Simulation summary

trigonal gallium aluminum nitride Ga3AlN4 (P3m1, No. 156), -1.5% [0001] uniaxial strain; PBE; lattice parameter along the a axis 3.204 angstrom; cell parameter along the c axis 10.23 angstrom; D_calc 5.332 g/cc; average nearest-neighbor distance 1.936 angstrom; minimum distance from Ga to its nearest neighbors 1.953 angstrom; largest Ga–ligand distance in the first coordination shell 1.968 angstrom
C40 TaSi2 (P6422, No. 181), -3% [1-100] uniaxial strain; r²SCAN; lattice parameter along the a axis 4.682 angstrom; cell parameter along the c axis 6.586 angstrom; D_calc 9.287 g/cc; average nearest-neighbor distance 2.565 angstrom; minimum distance from Ta to its nearest neighbors 2.596 angstrom; largest Ta–ligand distance in the first coordination shell 2.818 angstrom [experiment: unstrained TaSi2 (C40, P6222): density = 9140 kg/m³; unstrained TaSi2 (CrSi2 type, hexagonal, P6222): a = 4.782, c = 6.569 Å]
tetragonal FeSrNO2 (P4/mmm, No. 123); PBE; lattice parameter along the a axis 3.996 angstrom; cell parameter along the c axis 3.593 angstrom; D_calc 5.483 g/cc; average nearest-neighbor distance 2.055 angstrom
Hf5Mn2Bi (I4/mcm); PBE; lattice parameter along the a axis 6.910 angstrom; cell parameter along the c axis 13.69 angstrom
tetragonal chromium zirconium nitride CrZrN2 (P4/mmm, No. 123); PBE; lattice parameter along the a axis 3.145 angstrom; cell parameter along the c axis 4.406 angstrom; D_calc 6.525 g/cc; average nearest-neighbor distance 2.203 angstrom
Ba4OBr6 (P63mc), -1.5% uniaxial strain along [0001]; PBE; lattice parameter along the a axis 10.55 angstrom; cell parameter along the c axis 7.956 angstrom; D_calc 4.520 g/cc; average nearest-neighbor distance 2.987 angstrom; minimum distance from O to its nearest neighbors 2.553 angstrom; largest O–ligand distance in the first coordination shell 2.575 angstrom [experiment: unstrained Ba4OBr6 (P63mc): a = 10.301 Å (single crystal, 173 K, single-crystal X-ray diffraction)]
orthorhombic GeO2 (C2221, No. 20), +2% equibiaxial strain in (001); PBEsol; lattice parameter along the a axis 5.135 angstrom; b-axis lattice constant 9.207 angstrom; cell parameter along the c axis 8.579 angstrom; D_calc 3.427 g/cc; average nearest-neighbor distance 1.740 angstrom; minimum distance from O to its nearest neighbors 1.726 angstrom [experiment: unstrained GeO2 (rutile, P42/mnm): density = 6.26 g/cm³ (X-ray)]
chalcopyrite AlAgSe2 (I-42d, No. 122), 6 GPa; PBE; lattice parameter along the a axis 5.888 angstrom; cell parameter along the c axis 10.64 angstrom; D_calc 5.272 g/cc; average nearest-neighbor distance 2.419 angstrom; minimum distance from Al to its nearest neighbors 2.363 angstrom; largest Al–ligand distance in the first coordination shell 2.363 angstrom [experiment: AlAgSe2 (chalcopyrite, I-42d) at ambient pressure: a = 5.968, c = 10.77 Å (298 K), density = 5.07 g/cm³ (X-ray)]
monoclinic Bi2AgS3Br (P21/m, No. 11), +1.2% [100] uniaxial strain; PBEsol; lattice parameter along the a axis 7.798 angstrom; b-axis lattice constant 3.970 angstrom; cell parameter along the c axis 10.81 angstrom; D_calc 7.122 g/cc; average nearest-neighbor distance 2.709 angstrom; minimum distance from Bi to its nearest neighbors 2.595 angstrom
Sr3HfTiO7 (I4mm); r²SCAN; lattice parameter along the a axis 4.018 angstrom; cell parameter along the c axis 20.58 angstrom; D_calc 6.011 g/cc; average nearest-neighbor distance 2.133 angstrom; minimum distance from Hf to its nearest neighbors 2.009 angstrom; largest Hf–ligand distance in the first coordination shell 2.096 angstrom
barringerite (Fe2P), spin-polarized, FM; PBEsol; lattice parameter along the a axis 5.715 angstrom; cell parameter along the c axis 3.404 angstrom; D_calc 7.381 g/cc; average nearest-neighbor distance 2.229 angstrom [experiment: Fe2P (Fe2P type, P-62m): a = 5.865, c = 3.456 Å; Fe2P (hexagonal, P-62m): density = 6.9 g/cm³ (theoretical density)]
trigonal AlGaB2N4 (P3m1, No. 156), -0.75% equibiaxial strain in (0001); PBEsol; lattice parameter along the a axis 2.834 angstrom; cell parameter along the c axis 18.99 angstrom; D_calc 4.384 g/cc; average nearest-neighbor distance 1.671 angstrom; minimum distance from B to its nearest neighbors 1.511 angstrom; largest B–ligand distance in the first coordination shell 1.721 angstrom